Computed values

When Hg1 N6 (space group P2₁/c, monoclinic) (-0.75% (100) biaxial strain) is calculated with rev-vdW-DF2, the V/N is 17 Å3/atom.
We ran EAM (force field) on Co1 Fe1 Pt2 (space group Imm2, orthorhombic) (remark: doubtful: it relaxed to a cell whose proportions differ from the given one's by over 8%) and found that its V/N is 12 Å3/atom.
Measurements on unstrained Y2O3 (Ia-3) find a volume of 15.07 Å³/atom (298 K, diffraction). We ran PBEsol on Gd2S3-type yttrium sesquioxide (-0.8% (001) biaxial strain) and found that its V/N is 12 Å3/atom.
We ran r2SCAN on Na2MgSiS4 (space group I-42m) and found that its V/N is 20 Å3/atom.